[r2SCAN] Ag2SnSiTe4 in #42: lattice constant a = 8.488 Å, lattice constant b = 10.15 Å, lattice constant c = 11.89 Å
[HSE06] Sr2CN2F2 in #164: lattice constant a = 4.044 Å, lattice constant c = 8.360 Å, density = 3.552 g/cm³, mean distance to the nearest neighbour = 1.954 Å, shortest distance between two atoms = 1.226 Å
[r2SCAN] Sc4CSb2 in I4/mmm: lattice constant a = 4.450 Å, lattice constant c = 14.80 Å
[r2SCAN] MgSc2Sn in #123: lattice constant a = 4.539 Å, lattice constant c = 4.310 Å
[r2SCAN] Pt5Ni4 in C2/m: lattice constant a = 8.442 Å, lattice constant b = 3.758 Å, lattice constant c = 8.039 Å, density = 16.61 g/cm³, mean distance to the nearest neighbour = 2.623 Å, β of the conventional cell = 108.4 °
[r²SCAN+D3(BJ)] γ-GaSe, Zn dopant on a Se site (site 2 of 2), 1 of 14 replaced: lattice constant a = 3.786 Å, lattice constant c = 23.69 Å, mean distance from the doped site to its 3 nearest neighbours = 2.438 Å, change in volume per atom = 0.151 %
[HSE06] stannite Cu2HgSiTe4 in I-42m: lattice constant a = 6.151 Å, lattice constant c = 11.92 Å, density = 6.378 g/cm³, mean distance to the nearest neighbour = 2.591 Å, mean distance from Te to its 4 nearest neighbours = 2.642 Å; vs experimental value: a = 6.092, c = 11.831 Å (stannite, 300 K), density = 6.551 g/cm³ (stannite, 300 K, X-ray)
[HSE06] Sn2Ge2SeTe3 in #2: lattice constant a = 4.285 Å, lattice constant b = 7.442 Å, lattice constant c = 7.499 Å, density = 6.218 g/cm³, mean distance to the nearest neighbour = 2.924 Å, mean distance from Se to its 6 nearest neighbours = 2.994 Å
[r2SCAN] VSe in Cmcm: lattice constant a = 3.840 Å, lattice constant b = 6.373 Å, lattice constant c = 6.032 Å
[r2SCAN] CuO in #131: lattice constant a = 2.894 Å, lattice constant c = 5.125 Å, density = 6.154 g/cm³, mean distance to the nearest neighbour = 1.933 Å, mean distance from Cu to its 4 nearest neighbours = 1.933 Å; vs experimental value: CuO (tenorite, C2/c): density = 6.5 g/cm³
[r²SCAN+rVV10] PbN2S2 in #19, Se dopant on a S site (1-fold site), 1 of 16 replaced: lattice constant a = 4.143 Å, lattice constant b = 7.489 Å, lattice constant c = 12.72 Å, mean distance from the doped site to its nearest neighbour = 1.875 Å, change in volume per atom = 1.006 %
[r2SCAN] Ca3CoMnO6 in #167: lattice constant a = 9.128 Å, lattice constant c = 10.50 Å, density = 4.340 g/cm³, mean distance to the nearest neighbour = 2.043 Å, mean distance from Co to its 6 nearest neighbours = 2.127 Å; vs experimental value: a = 9.131, c = 10.579 Å (powder, X-ray diffraction)
[r2SCAN] pilsenite (Bi4Te3) in R-3m, Lu substituting for Bi (3-fold site), 1 in 16: lattice constant a = 4.483 Å, lattice constant c = 42.43 Å, mean distance from the doped site to its 3 nearest neighbours = 3.125 Å, change in volume per atom = -2.161 %
[r2SCAN] Sc6Al2CN in #139, Zn dopant on an Al site, 1 of 6 replaced: lattice constant a = 6.293 Å, lattice constant c = 8.897 Å, mean distance from the doped site to its 12 nearest neighbours = 3.132 Å, change in volume per atom = -0.154 %
[HSE06] LiLa2FeO6 in #148, Lu dopant on a La site, 12.5% Lu doping (remark: not the ground state): lattice constant a = 5.447 Å, lattice constant c = 13.02 Å, mean distance from the doped site to its 9 nearest neighbours = 2.555 Å, change in volume per atom = -0.270 %
[r2SCAN] Sr2SnO4 in #138, Te dopant on a Sn site, 1 of 4 replaced: lattice constant a = 5.851 Å, lattice constant c = 12.49 Å, mean distance from the doped site to its 6 nearest neighbours = 2.142 Å, change in volume per atom = 2.651 %